Simulation summary

## BiMn2SbO6 (R3, rhombohedral), moments aligned ferromagnetically
PBEsol results
maximum local spin moment: 3.673 μB

## lithium manganese sulfide LiMn2S4 (Fd-3m, cubic)
AM05 results
remark: doubtful
density of states N(E) averaged over approximately EF ± 0.4 eV: 0.467 states/eV per atom
spin polarisation near the Fermi level: -83.05 %

## Cd5HgS2Se4 (P3m1, trigonal), +2.4% (0001) biaxial strain
HSE06@PBE results
calculated band gap: 1.0 eV

## Ti4GeC3 (P-43m, cubic)
GFN1-xTB (tight binding) results
remark: without LO-TO splitting
ω_max(Γ): 582 cm-1

## PbCd3Se2Te2 (R3m, rhombohedral)
PET-MAD-S 1.6 (machine-learned potential) results
volume: 27 A^3/atom

## NiBe (Pm-3m)
LDA+SOC results
density of states N(E) averaged over approximately EF ± 0.2 eV: 0.468 states/eV per atom
average vF: 4.256 10⁵ m/s

## titanium nickel silicide TiNiSi (P-62m, hexagonal)
SevenNet-0 (machine-learned potential) results
volume: 13 A^3/atom
experimental value: TiNiSi (Pnma): volume = 13.19 Å³/atom (diffraction)

## copper cadmium tin oxide Cu2CdSnO4 (P-3m1, trigonal)
PBEsol results
density of states N(E) averaged over approximately EF ± 0.4 eV: 0.406 states/eV per atom
spin polarisation near the Fermi level: -22.81 %
maximum local spin moment: 0.169 μB